Relaxed structures from a DFT study of CdTe (F-43m) with Al on 6.25% of the Cd sites (9.0×10²⁰ cm⁻³); periodic array of neutral dopants, at the undoped r2SCAN+rVV10 lattice

They can include metastable forms, forms that only their symmetry keeps from distorting, and reference structures, such as a clean host or a free molecule. Many lattices were held, and may come from another functional.

A doped cell (AlCd15Te16), relaxed in r2SCAN on the undoped crystal's lattice:
{"group": "I-43m", "cell": {"a": 13.034}, "sites": [["Al", "2a", 0, 0, 0], ["Cd", "6b", 0, 0, 0.5], ["Cd", "24g", 0.002, 0.249, 0.751], ["Te", "8c", 0.118, 0.118, 0.118], ["Te", "24g", 0.1241, 0.3739, 0.3739]]}
